## K4SnS4 [P-43m]
PBE0@PBE results
calculated lowest direct bandgap: 3.598 eV

## rock-salt caesium chloride [Fm-3m]
DFT-LDA results
calculated lowest direct bandgap: 4.512 eV
lab value: CsCl (Pm-3m): band gap = 8.3 eV

## defect chalcopyrite zinc indium telluride, biaxially strained by +1.6% in the (001) plane
DFT (PBE) results
calculated lowest direct bandgap: 0.819 eV
lab value: unstrained ZnIn2Te4 (I-4): smallest direct gap = 1.87 eV (reflectivity)

## Al1 As1 In1 P1 [Pmm2], [001] axis strained uniaxially by +1%
HSE06@PBE results
calculated lowest direct bandgap: 1.776 eV

## scandium gallium nitride (Sc3GaN4) [Pm], at the lattice parameters of In3GaN4
HSE06 hybrid DFT results
calculated lowest direct bandgap: 3.778 eV

## lead bismuth tantalum oxide (Pb2BiTaO6) [Amm2], shear strain of +2.25% between the [001] and [100] directions
r2SCAN meta-GGA results
calculated lowest direct bandgap: 2.293 eV

## MoSeTe, sheet
HSE06 hybrid DFT results
calculated lowest direct bandgap: 1.635 eV

## Al6 N1 P5 [P31m], biaxially strained by +2.4% in the (0001) plane
LAK results
calculated lowest direct bandgap: 2.335 eV

## calcium tin oxide (CaSn3O4), 2D slab, ε_biax = +2% in plane
PBEsol+D3(BJ) results
calculated lowest direct bandgap: 2.373 eV

## Sn2BiTaO6 [Amm2]
WC results
calculated lowest direct bandgap: 2.300 eV

## Ge2 Hf1 N4 [P2_1/m]
HSE06@PBE results
calculated lowest direct bandgap: 3.119 eV

## ZnHgS2 [P-4m2], -0.75% uniaxial strain along [100]
HSE06 hybrid DFT results
calculated lowest direct bandgap: 1.625 eV